Simulation summary

formula; space group; functional; remark; result; observed
Pt3Li3H4; Pmmm; PBEsol; -; net magnetic moment 0.00 μB per atom; -
chalcopyrite ZnGeP2; I-42d; r2SCAN; -; "density 4.17 g/cm³; energy above competing phases -42 meV/atom; cohesive energy 3.32 eV/atom"; density 4.17 g/cm³ (chalcopyrite)
ScLiP2O7; C2; r2SCAN; -; volume 11.3 Å³ per atom; ScLiP2O7 (P21): volume 12.46 Å³/atom (diffraction)
LaB2C2; I4/mcm; r2SCAN, Reuss's bound at 300 K; -; Reuss bulk modulus at 300 K by r2SCAN 150 GPa; -
PtI2; Pnnm; r2SCAN+D4; -; formation energy -0.14 eV per atom; PtI2 (phase not stated): formation enthalpy -17 kJ/mol, or -0.0587 eV/atom (298.15 K)
Tl2O; R-3m; HSE06; -; theoretical least direct gap 0.94 eV; -
BiSI; C2/m; rev-vdW-DF2; -; theoretical least direct gap 1.40 eV; BiSI (Pnma): smallest direct gap 1.63 eV (room-temperature photoluminescence peak)
Na2GeO3; Cmc2_1; r2SCAN, for one domain at 0 K; -; size of the longitudinal piezoelectric coefficient d along c 14.3 pC/N; -
Ca2TlSbTe4; C2/c; r2SCAN+rVV10; -; "density 5.80 g/cm³; energy above competing phases 65 meV/atom; cohesive energy 3.47 eV/atom"; -
PbTeO4; C2/c; HSE06; -; net magnetic moment 0.00 μB per atom; -
Ga6Ge2SiS3; Pna2_1; r2SCAN; -; "density 4.35 g/cm³; energy above competing phases 34 meV/atom; cohesive energy 3.55 eV/atom"; -
Ir3Rh2Sr2B4; F222; PBEsol; -; "logarithmic mean energy of the phonons that couple 25.8 meV; London penetration depth without defects 77 nm; coherence length without defects 46 nm; spread of the superconducting gap over the Fermi surface 92 %; product of λ and the phonons' mean square energy 970 meV²"; -
NbNS; Pmmn; r2SCAN; -; mean electron effective mass 0.46 electron masses; -
La3Ca2Ge3; P6_3/mcm; r2SCAN+rVV10; -; "highest plasma frequency 1.38 eV; ratio of the highest to the middle plasma frequency 1.2"; -
UBaO2Br5F; P1; r2SCAN; with a line 99% as strong at 61 cm⁻¹; frequency of the strongest Raman line 53 cm⁻¹; -
P2O5; Fdd2; r2SCAN; -; volume 12.7 Å³ per atom; volume 12.45 Å³/atom (diffraction)
NiMgAs; Pnma; r2SCAN; -; formation energy -0.50 eV per atom; -
ThNiCH; Pmmm; PBEsol; -; net magnetic moment 0.00 μB per atom; -
AuNaSe; Cmcm; r2SCAN+rVV10; -; net magnetic moment 0.00 μB per atom; -
Al3YB2; P6/mmm; PBEsol; -; net magnetic moment 0.00 μB per atom; -
ordered Ga1.5Al0.5O3; R3; HSE06; -; theoretical band gap 5.27 eV; Ga1.5Al0.5O3 (alloy, monoclinic beta, C2/m): band gap 5.15 eV (film, XPS energy loss onset)
PbPdSb; F-43m; r2SCAN; -; "density 9.72 g/cm³; cohesive energy 3.38 eV/atom; states at Fermi level 0.72 per eV per atom"; -
LiBF4; I4_1/amd; r2SCAN, of the electrons alone, at long wavelengths; -; "refractive index 1.373; birefringence 0.010"; -
AlAu; P2_13; r2SCAN; -; volume 16.5 Å³ per atom; -
SnCsBr2Cl; Pmc2_1; G0W0 with spin-orbit coupling; -; theoretical band gap 1.98 eV; SnCsBr2Cl (alloy, Pm-3m): band gap 2.1 eV (diffuse reflectance)
Ta2IrAlO8; Imm2; a learned potential, Reuss's bound at 300 K, on a structure that the potential relaxed and DFT didn't; -; Reuss bulk modulus at 300 K by a learned potential 243.8 GPa; -
SnSr2O4; Cmce; r2SCAN; -; formation energy -2.64 eV per atom; -
InCu3Pd4; P4/nmm; r2SCAN; -; "density 10.72 g/cm³; energy above competing phases 17 meV/atom; cohesive energy 4.10 eV/atom; states at Fermi level 0.21 per eV per atom"; -
ScKO2; P6_3/mmc; r2SCAN+rVV10; -; "density 3.57 g/cm³; energy above competing phases -126 meV/atom; cohesive energy 5.80 eV/atom"; ScKO2 (α-NaFeO2 type, R-3m): density 3.46 g/cm³ (powder)
ThLi2O3; C2/c; r2SCAN; -; formation energy -2.90 eV per atom; -
InK3P2; Ibam; a fit to the RPA's screening (on r2SCAN's bands); -; inverse range of the screening 1.10 Å⁻¹; -
MoZnCa2N4; I-4; r2SCAN; -; formation energy -0.87 eV per atom; -